Simulation summary

r2SCAN gives Ni2Pt3 (P-1) a calculated band gap of 0.0 eV. r2SCAN0 gives Mg15CrSi8O32 (C2/m) a calculated band gap of 4.5 eV. HSE06 predicts that LiMgGaF6 (P42nm) has a calculated band gap of 8.8 eV. DD-RSH-CAM with spin-orbit coupling predicts that ordered inverse spinel Zn2SnO4 (P4122) has a calculated band gap of 4.7 eV. r2SCAN+rVV10 predicts that Td-NbIrTe4 (Pmn21) has a calculated band gap of 0.0 eV. As measured, Cu2GeS3 (Cc) has a band gap of 1.65 eV (powder, 295 K, quantum-efficiency edge). HSE06 predicts that monoclinic Cu2GeS3 has a calculated band gap of 1.2 eV. HSE06 gives Al5As3Se3 (Pmm2) a calculated band gap of 2.1 eV. When Ru2Ge3 (P-4c2) is measured, the band gap is 0.34 eV (tetragonal high-temperature phase, high-temperature phase, gap derived from resistivity, resistivity vs temperature). r2SCANh predicts that tetragonal Ru2Ge3 has a calculated band gap of 0.8 eV. HSE06 predicts that Pb31CrSe32 (Fmm2) has a calculated band gap of 0.7 eV. HSE06 gives Li3MnCr2O6 (P-1) a calculated band gap of 3.5 eV. In the lab, Zn3WN4 (Pmn21) shows a band gap of 4.0 eV (powder, diffuse reflectance). an optimally tuned hybrid with spin-orbit coupling predicts that Zn3WN4 (Pmn21) has a calculated band gap of 3.9 eV. r2SCAN+rVV10 predicts that Ba3MgO (Pm-3m) has a calculated band gap of 0.0 eV. r2SCANh predicts that half-Heusler ZrIrAs has a calculated band gap of 1.2 eV. HSE06 predicts that LaBi3Te6 (P21/m) has a calculated band gap of 1.1 eV. r2SCAN predicts that α-B6O has a calculated band gap of 2.1 eV. HSEsol gives Cu16Al15SbSe16S16 (C2) a calculated band gap of 1.8 eV. HSE06+D3 predicts that Ag2HgSnSe2S2 (C2) has a calculated band gap of 0.8 eV. r2SCANh gives Cu12OsO4(PO4)3 (Cm) a calculated band gap of 1.2 eV. r2SCAN predicts that Ca2Fe2Ni15 (R-3m) has a calculated band gap of 0.0 eV. HSE06+D3 predicts that Ag2ZnSnSe3S (Cm) has a calculated band gap of 0.9 eV. r2SCAN predicts that Sr2GdOsO6 (C2/m) has a calculated band gap of 0.9 eV. HSE06 predicts that SrGa2As2 (P63/mmc) has a calculated band gap of 0.3 eV. r2SCAN gives NaMnAs (P4/nmm) a calculated band gap of 1.0 eV. r2SCAN gives Cu2CdGeSe2S2 (Pmn21) a calculated band gap of 0.6 eV.